We ran optB86b-vdW on AuPS4 in No. 82 and found that its total magnetic moment per atom is 0.00 Bohr magnetons per atom.
When a (1 1 0)-oriented surface of C11b Hf2Cu is calculated with r2SCAN+rVV10, the work function φ is 4.10 eV.
When CaZn2N2 in No. 164 is calculated with HSE06, the theoretical band gap Eg is 1.89 eV. In the lab, it shows a band gap of 1.98 eV (trigonal, isostructural to CaMg2N2, ceramic, 10 K, photoluminescence).
We ran r²SCAN on Ag2CdGa2S5 in No. 4 and found that its atomic volume is 22.4 Å³ per atom.